Computed values

According to r2SCAN, Pb2(BO3)F [R3] has a net magnetic moment μ of 0.00 μ_B/atom.
According to r2SCAN, from the optical spectrum, YSeS [P4/nmm] has an intraband plasma energy ħω_p of 5.80 eV.
At the PBEsol level, BaPt [P63/mmc] shows an ω_log of 7.5 meV and a λep⟨(ħω)²⟩ of 10 meV².
At the r2SCAN+rVV10 level, NiAsP7 [C2/m] shows a ρ of 3.54 g/cm³, an energy relative to the most stable decomposition products of 47 meV per atom and a cohesion energy of 3.75 eV/atom.
At the r2SCAN level, Al2B [P-3m1] shows a net magnetic moment μ of 0.00 μ_B/atom.
At the r2SCAN level, Sr2GaSiC6 [P-6m2] shows a volume of 15.1 A^3/atom.
According to r2SCAN, Sc2WO6 [P-31m] has an electronic part of the relative permittivity at the r²SCAN level of 5.67.
At the r2SCAN+rVV10 level, Li6GeSi [P21/m] shows a volume of 14.8 A^3/atom.
At the r2SCAN+rVV10 level, RaMgBiSb [P4/nmm] shows a net magnetic moment μ of 0.00 μ_B/atom.
At the r2SCAN+rVV10 level, RbBrF4 [I4/mcm] shows a pressure coefficient of the mean refractive index of 17.46 10⁻³ per GPa, a highest AO figure of merit for longitudinal acoustic waves of 25.43 10⁻¹⁵ s³/kg and a max. Brillouin FOM (n⁷p²/ρv) of 271.9 10⁻⁹ m² s/kg.
At the PBEsol level, BaMgTa2O6 [Fm-3m] shows a volume of 13.0 A^3/atom.
According to r2SCAN+rVV10, K4BeP2 [R-3m] has a ρ of 1.71 g/cm³, an energy relative to the most stable decomposition products of -55 meV per atom and a cohesion energy of 2.61 eV/atom.
According to r2SCAN, Na2CO3 [Pmmn] has a net magnetic moment μ of 0.00 μ_B/atom.
According to HSE06, O3-NaRhO2 [R-3m] has a calculated lowest direct bandgap of 3.37 eV. Measurements on it find a band gap of 1.8 eV (298 K, UV-vis diffuse reflectance).
At the HSE06 level, CsIO3 [R3m] shows a calculated lowest direct bandgap of 4.30 eV. In the lab, CsIO3 (R3m) shows a band gap of 4.2 eV (powder).
At the HSE06 level, Cs4Pd3Se2Br6 [C2/m] shows a calculated lowest direct bandgap of 2.54 eV.
At the r2SCAN level, Ba2CuSe [P3m1] shows an energy relative to the most stable decomposition products of 56 meV per atom and a density of states at the Fermi level of 0.33 per eV per atom.
At the isotropic Eliashberg theory in PBEsol level, LaPdP [P63/mmc] shows a superconducting Tc within the isotropic approximation to Eliashberg theory of 0.0 K.
According to rev-vdW-DF2, ThTe2Br2 [P-1] has a net magnetic moment μ of 0.00 μ_B/atom.
According to PBEsol, CaLaSi2H2 [Amm2] has a net magnetic moment μ of 0.00 μ_B/atom.
At the HSE06 level, Ba(BF4)2 [I4/m] shows a calculated VBM–CBM gap of 10.05 eV.
According to PBEsol, Ca2MgPt2 [Immm] has a resistivity ρ at 300 K of 9.1 μΩ-cm.
At the r2SCAN+rVV10 level, Lu2TcAl [Fm-3m] shows a ρ of 9.94 g/cm³, an energy relative to the most stable decomposition products of 103 meV per atom, a cohesion energy of 5.17 eV/atom and a density of states at the Fermi level of 0.46 per eV per atom.
At the r2SCAN level, TlC2O2 [C2/m] shows a formation enthalpy of -0.66 eV/atom.
At the r2SCAN+rVV10 level, Cs2Sn2O3 [Pmmn] shows a hole effective mass in the heaviest direction of 0.40 mₑ, an energy separation between the highest and second-highest valence bands at the VBM k-point of 0.75 eV, a minimum CB to CB+1 separation ΔE_min around the CBM of 0.00 eV, a minimum energy spacing between the highest and second-highest valence bands near the band edge of 0.64 eV, a magnitude of the exchange splitting of the conduction band edge of 0.00 eV and a splitting between the spin-up and spin-down valence band maxima of 0.00 eV.
At the r2SCAN+rVV10 level, HfSnTe4 [Pmn21] shows a calculated Kane energy parameter of the lowest vertical band-to-band transition of 0.02 eV and a calculated offset of the absorption edge above Eg of 0.38 eV.
According to DD-r2SCANH with spin-orbit coupling, PbBiHg2F7 [P1] has a calculated VBM–CBM gap of 5.39 eV.
At the r2SCAN level, Sc2RuPd [Fm-3m] shows a formation enthalpy of -0.80 eV/atom.
At the r2SCAN level, EuNbN2 [R-3m] shows a net magnetic moment μ of 0.00 μ_B/atom.
At the HSE06 level, NbAuZn [F-43m] shows a calculated lowest direct bandgap of 0.17 eV and a ρ of 10.47 g/cm³.
At the r2SCAN level, Sb2O2BrCl [P-1] shows a calculated Kane energy parameter of the lowest vertical band-to-band transition of 2.69 eV.
At the r2SCAN level, Rb2Bi2O5 [P4/mmm] shows a net magnetic moment μ of 0.00 μ_B/atom.